Simulation summary

r²SCAN+D3(BJ) run on Ge2H2Cl4 [P21/c, No. 14] finished: density = 2.555 g/cm³, mean distance to the nearest neighbour = 1.834 Å, lattice constant a = 7.144 Å, lattice constant b = 6.629 Å, lattice constant c = 8.220 Å, β of the conventional cell = 105.2 °
r²SCAN run on beta-GaN finished: Poisson's ratio (Hill average) = 0.261, Vickers hardness (empirical estimate) = 16.86 GPa, longitudinal speed of sound in a polycrystal = 7.532 km/s, transverse speed of sound in a polycrystal = 4.286 km/s, elastic Debye temperature = 629.5 K; vs observed: Knoop hardness 1830 kgf/mm² (zincblende); GaN (P63mc): Poisson's ratio 0.23 (biaxial strain, survey of literature data, x-ray lattice strain), longitudinal speed of sound 7.8 km/s (from the single-crystal elastic constants), transverse speed of sound 4.444 km/s (single crystal, average of measured single-crystal elastic constants); GaN (wurtzite, P63mc): Debye temperature 600 K